Calculated properties

rev-vdW-DF2 gives orthorhombic GeSe (germanium selenide) in Pnma, orthorhombic (lattice parameters set to GeS values) (remark: doubtful) a calculated energy gap of 0.21 eV. Experiment gives unstrained GeSe (orthorhombic, Pnma) a band gap of 1.14 eV (single crystal).
DFT-LDA predicts that cubic NiO2 (nickel dioxide) in Fd-3m, cubic has an E − E(R-3m) of -7.16 meV per atom.
GGA-PBE predicts that orthorhombic La2MoN6W in Pmm2, orthorhombic (under uniaxial strain of -2.4% in the [010] direction) has a distance from N to its farthest first-shell neighbor of 2.018 Å and an average transverse strain of 1.422 %.
PBE+D3(BJ) gives cubic Al4N3P in P-43m, cubic a bulk modulus K of 152 GPa.